Simulation summary

[r²SCAN+rVV10] Zn2GaSbSe2 [P3m1]: E_form = -0.56 eV atom⁻¹
[HSE06] InCrS₃ [No. 161]: calculated energy gap = 1.87 eV
[r²SCAN] CaGaSiH [No. 156]: average volume per atom = 17.0 A^3/atom; vs experiment: volume = 17.26 Å³/atom (diffraction)
[r²SCAN+rVV10] sodium wolframate [No. 15]: E_form = -2.29 eV atom⁻¹; vs experiment: Na2WO4 (Fd-3m): formation enthalpy = -1547 kJ/mol
[GGA-PBE] La₅MgPtCu [No. 38]: E_form = -0.35 eV atom⁻¹
[LDA] Mg2PdIn [F-43m]: mass per unit volume = 6.47 g cm⁻³, electronic density of states at the Fermi level N(E_F) = 0.24 per eV per atom
[GGA-PBE] Li₃Ga₈ [No. 71]: mass per unit volume = 4.60 g cm⁻³, signed distance to the hull of all other phases (positive above) = 78 meV/atom, crystal binding energy relative to isolated atoms = 2.48 eV atom⁻¹, electronic density of states at the Fermi level N(E_F) = 0.32 per eV per atom
[r²SCAN+rVV10] Rb₂Li₂TiTe₄ [No. 132]: calculated energy gap = 1.28 eV
[an independent-particle absorption spectrum (r²SCAN+rVV10, shifted to HSE06's gap)] mixed-valence perovskite CsAuBr₃: calculated blueshift of the optical absorption onset from the electronic band gap = 0.05 eV
[HSE06] Zn₂Sb₃Br [No. 15]: E_form = -0.32 eV atom⁻¹
[r²SCAN] CaRuBeH₆ [No. 156]: E_form = -0.39 eV atom⁻¹
[r²SCAN] CaMgSn [No. 129]: mass per unit volume = 3.69 g cm⁻³, signed distance to the hull of all other phases (positive above) = 24 meV/atom, crystal binding energy relative to isolated atoms = 2.98 eV atom⁻¹
[r²SCAN] ZrTc₂ [No. 141]: average volume per atom = 17.0 A^3/atom; vs experiment: ZrTc2 (P63/mmc): volume = 17.01 Å³/atom (diffraction)
[GGA-PBEsol] PtGa [No. 62]: net magnetic moment μ = 0.00 μB per atom
[r²SCAN+rVV10] Nb₆PdPt [No. 200]: net magnetic moment μ = 0.00 μB per atom
[r²SCAN] CaCu2Si [P63/mmc]: mass per unit volume = 4.57 g cm⁻³, signed distance to the hull of all other phases (positive above) = -2 meV/atom, crystal binding energy relative to isolated atoms = 3.98 eV atom⁻¹, electronic density of states at the Fermi level N(E_F) = 0.30 per eV per atom
[r²SCAN] zirconium(IV) oxide [No. 113] (remark: without LO-TO splitting): top zone-centre optical mode = 708 cm^-1; vs experiment: ZrO2 (monoclinic, P21/c): highest zone-centre phonon = 753 cm⁻¹ (powder, Raman spectroscopy)
[GGA-PBEsol] La3Al2Si2 [Immm] (remark: the magnetic order is undecided): site magnetic moment (max.) = 0.07 μ_B, magnetization = 0.03 T, abs(P(E_F)) = 19 %, energy by which FM order is favored over the best competing order = 1 meV per magnetic atom
[r²SCAN] MgPH [No. 5]: static k value = 8.9
[HSE06] Li₄MoO₅ [No. 2]: net magnetic moment μ = 0.00 μB per atom
[r²SCAN+rVV10] PbBi₂Te₂ [No. 164]: localized surface plasmon resonance quality factor −ε_1/ε_2 at 350 nm = 1.51
[r²SCAN] KAlS₂ [No. 166]: average volume per atom = 20.5 A^3/atom
[PBEsol with the coupling to phonons] LiIr₃ [No. 44]: γ = 9.39 mJ/(mol K²)
[r²SCAN+rVV10] Mg₄As₂S [No. 227]: net magnetic moment μ = 0.00 μB per atom
[a learned potential, Reuss's bound at 300 K, on a structure that the potential relaxed and DFT didn't] NaPdTlIn₃ [No. 51]: MLIP-predicted bulk modulus (Reuss average) at 300 K = 45.9 GPa
[r²SCAN] Ca₄Ga₃Si₅ [No. 42]: solar absorptance α_s (flat surface) = 50 %, localized surface plasmon resonance quality factor −ε_1/ε_2 at 555 nm = 0.00, reflectance R at λ = 555 nm = 29 %, visible light transmittance of a film 10 nm thick = 52 %, reflectance difference between polarizations at 555 nm = 8 points, ratio of the two largest principal plasma energies (smaller/larger) = 0.98
[r²SCAN+rVV10] Cs₂AgRhF₆ [No. 225]: mass per unit volume = 5.81 g cm⁻³, signed distance to the hull of all other phases (positive above) = -37 meV/atom, crystal binding energy relative to isolated atoms = 3.90 eV atom⁻¹
[r²SCAN+rVV10] mercury monobromide [No. 164]: net magnetic moment μ = 0.00 μB per atom
[r²SCAN, averaged at 300 K] Mg₂CdP₂ [No. 164]: direction-averaged hole mass = 0.58 m₀
[r²SCAN, for the best-conducting or the mean polarisation] Ca₂Cu₁₂Al₅ [No. 166]: lowest plasmon energy (best-conducting or mean polarization) = 13.45 eV
[r²SCAN] YCu₂Si₂ [No. 139]: average volume per atom = 15.6 A^3/atom
[r²SCAN] YTa3S6 [R32]: E_form = -1.55 eV atom⁻¹